DFT (r2SCAN) run on monoclinic Na5Ta12N20 (C2/m, No. 12) finished: magnetic moment = 0.00 μB/atom
revTPSS run on Ti2AuN (Cmcm) finished: formation energy = -1.20 eV/atom
r2SCAN+rVV10 run on tetragonal In2SnBi (1 0 1) (P4mm, No. 99) (remark: perhaps lowered by a distortion) finished: surface energy = 0.47 J/m2
r2SCAN+rVV10 run on tetragonal CoGa3 (P42/mnm, No. 136) finished: formation energy = -0.20 eV/atom [lab value: formation enthalpy -117.6 kJ/mol (powder, 298 K, direct synthesis calorimetry)]
DFT (r2SCAN) run on LiCuVO4 (Imma) finished: formation energy = -2.03 eV/atom
DFT (r2SCAN) run on cristobalite-type BAsO4 (I-4, No. 82) finished: hole self-trapping energy = 0.92 eV, depth of the self-trapped hole's level = 2.37 eV
DFT (r2SCAN) run on hexagonal Hf5Pd3 (10-11) (P63/mcm, No. 193) (remark: perhaps lowered by a distortion) finished: surface energy = 1.75 J/m2
hybrid DFT (HSE06) run on triclinic MgMo3S4 (P1, No. 1) finished: computed band gap = 1.96 eV